## Ni₇PdGe₄ (Pm, #6), Ir atom occupying a Ni lattice site (site 2 of 7), 1 out of 14
r2SCAN+rVV10 results
mean density of states in a window of roughly ±0.4 eV centred on EF: 0.422 states/eV per atom

## Ti₈Si (I4/mmm, #139), (100) face, 17.2 Å thick
PET-OMat-S (machine-learned potential) results
γ_surf: 1.88 J/m2

## PbMgSe₂ (P1̄, #2)
SCAN0 results
theoretical largest eigenvalue gap in the neighborhood of the Fermi level: 1.963 eV
theoretical energy gap between occupied and unoccupied states: 1.963 eV

## ScZr4Zn5 (P4/mmm), neutral Zr-on-Sc antisite, 40-atom cell, from the pure elements
PET-OMat-S (machine-learned potential) results
formation energy: 0.17 eV

## ZnAg₂SiO₄ (Pc, #7)
HSE results
cell length a: 5.469 Å
b-axis length: 5.533 Å
cell parameter along the c axis: 8.818 Å
experimental value: a = 5.42 Å (powder X-ray diffraction, on the paper's own axes)

## HgNa₂K₂As₂ (R3̄m, #166), (112̄0) face, 10.6 Å thick
HSE results
avg. NN distance rNN: 2.845 Å
film thickness measured between the outermost atomic centers: 8.629 Å
minimum interatomic distance: 2.484 Å

## Ga₃AgBa (I4mm, #107), (100) face, 6.7 Å thick
GGA-PBEsol results
remark: doubtful
mean density of states in a window of roughly ±0.2 eV centred on EF: 0.699 states/eV per atom

## TiZr₂HfN₄ (P3m1, #156), neutral N vacancy (next to 3 Hf and 3 Zr), 32-atom supercell, referenced to the pure elements
HSE results
remark: doubtful: it includes the strain energy of another functional's geometry
formation energy: 3.56 eV

## NbTe₂Se (Pm, #6)
r2SCAN+D3(BJ) results
mean density of states in a window of roughly ±0.4 eV centred on EF: 0.456 states/eV per atom

## AlK₂F₆, slab cut parallel to the (101̄0) plane, ≈10-Å-thick layer with the outermost K substituted by Cs, indices in the ordered crystal's lattice basis
HSE12 results
theoretical bandgap energy: 0.00 eV

## Na₂FrAsS₄ (I4̄2m, #121), (100) face, 14.4 Å thick
HISS results
theoretical bandgap energy: 3.64 eV

## PtIr₆Fe (P4/mmm, #123)
r²SCAN results
mean density of states in a window of roughly ±0.4 eV centred on EF: 1.025 states/eV per atom
spin polarization ratio near the Fermi energy: 14.99 %
largest atomic spin magnetic moment: 3.224 Bohr magnetons